Calculated properties

PET-OMAD-S (machine-learned potential) run on ε-SnCu₃ (space group Pmmn, No. 59), uniaxially strained by -2.4% along [010] finished: mean atomic volume = 13.7 Å³/atom [experiment: unstrained SnCu3 (Pmmn): volume 14.05 Å³/atom (diffraction)]